Computed values

With PBEsol, we obtain for CaHg3Mg2O6 in C2/m a density of 7.550 g/cm³, a mean distance to the nearest neighbour of 2.023 Å, a lattice constant a of 5.744 Å, a lattice constant b of 9.961 Å, a lattice constant c of 6.331 Å and a β of the conventional cell of 107.3 °.
With HSE06, we obtain for BaSb2O6 in P-31m a density of 5.571 g/cm³, a mean distance to the nearest neighbour of 2.074 Å, a lattice constant a of 5.319 Å, a lattice constant c of 5.802 Å and a mean distance from Sb to its 6 nearest neighbours of 1.994 Å. In the lab, BaSb2O6 (P-31m) shows a = 5.304, c = 5.76 Å (294 K, diffraction).
With r2SCAN, we obtain for As3P2SbSc4Y2 in Cm a density of 4.779 g/cm³, a mean distance to the nearest neighbour of 2.717 Å, a lattice constant a of 17.28 Å, a lattice constant b of 3.966 Å, a lattice constant c of 7.975 Å and a β of the conventional cell of 103.1 °.
With r2SCAN, we obtain for GaPd3Sn2Sr3 in Amm2 a density of 6.893 g/cm³, a mean distance to the nearest neighbour of 2.927 Å, a lattice constant a of 4.376 Å, a lattice constant b of 13.16 Å, a lattice constant c of 7.442 Å and a mean distance from Ga to its 6 nearest neighbours of 2.929 Å.
Calculations on Zr6ON3 in R3 with r2SCAN yield a density of 6.955 g/cm³, a mean distance to the nearest neighbour of 2.261 Å, a lattice constant a of 5.651 Å, a lattice constant c of 15.68 Å, a mean distance from O to its 6 nearest neighbours of 2.309 Å and a mean distance from N to its 6 nearest neighbours of 2.279 Å.
With r2SCAN, we obtain for IrTa3 in Pm-3n a density of 17.92 g/cm³, a mean distance to the nearest neighbour of 2.649 Å, a lattice constant a of 5.146 Å and a mean distance from Ta to its 14 nearest neighbours of 2.990 Å.
Calculations on HfPdBi in P-62m with r2SCAN yield a density of 13.11 g/cm³, a mean distance to the nearest neighbour of 2.794 Å, a lattice constant a of 7.166 Å, a lattice constant c of 4.219 Å and a mean distance from Bi to its 9 nearest neighbours of 2.894 Å.
Calculations on HgAl2Ga2Sb4Te in Pm with r2SCAN yield a density of 5.527 g/cm³, a mean distance to the nearest neighbour of 2.667 Å, a lattice constant a of 7.600 Å, a lattice constant b of 4.407 Å, a lattice constant c of 18.27 Å and a β of the conventional cell of 97.84 °.
Calculations on C6HfN2V4Zr3 in Pm with r2SCAN yield a density of 7.345 g/cm³, a mean distance to the nearest neighbour of 2.159 Å, a lattice constant a of 5.455 Å, a lattice constant b of 3.150 Å, a lattice constant c of 10.11 Å and a β of the conventional cell of 100.3 °.
Calculations on Cs4TeSeO8 in Cmmm with r2SCAN yield a density of 5.777 g/cm³, a mean distance to the nearest neighbour of 2.152 Å, a lattice constant a of 5.684 Å, a lattice constant b of 15.41 Å, a lattice constant c of 5.685 Å and a mean distance from Te to its 6 nearest neighbours of 1.976 Å.
Calculations on Ge3WZr4 in I4/mcm with r2SCAN yield a density of 8.626 g/cm³, a mean distance to the nearest neighbour of 2.732 Å, a lattice constant a of 10.54 Å, a lattice constant c of 5.313 Å and a mean distance from W to its 6 nearest neighbours of 2.666 Å.
Calculations on HfTiZr7 in P-6m2 with r2SCAN yield a density of 7.186 g/cm³, a mean distance to the nearest neighbour of 2.914 Å, a lattice constant a of 8.626 Å, a lattice constant c of 3.101 Å, a mean distance from Zr to its 11 nearest neighbours of 3.148 Å and a mean distance from Hf to its 11 nearest neighbours of 3.244 Å.